When TlYS2 (space group R3m) is calculated with LDA, the calculated minimum direct band gap is 2.122 eV.
When Sn₃TiSSe₇ (space group P3m1) is calculated with HSEsol, the calculated minimum direct band gap is 0.928 eV.
We ran MN15 on InAl3P3As (space group Pmm2) (at 1.5 GPa) and found that its calculated minimum direct band gap is 3.378 eV.
When Sn₂Li₂KCsS₄ (space group Cm) is calculated with HSE06, the calculated minimum direct band gap is 2.361 eV.
We ran r²SCAN+D4 on β-GaS (space group P6₃/mmc) (initial structure: P63/mmc) and found that its calculated minimum direct band gap is 2.222 eV. In the lab, it shows a smallest direct gap of 3.05 eV.
When Al₂InB₂N₅ (space group Imm2) (under uniaxial strain of +3% in the [001] direction) is calculated with PBEsol, the calculated minimum direct band gap is 1.962 eV.
When the lithium beryllium phosphide LiBeP (space group F4̄3m) is calculated with HSE06, the calculated minimum direct band gap is 3.602 eV.
When KMg4Bi3 (space group P4/mmm) is calculated with MGGAC, the calculated minimum direct band gap is 1.382 eV.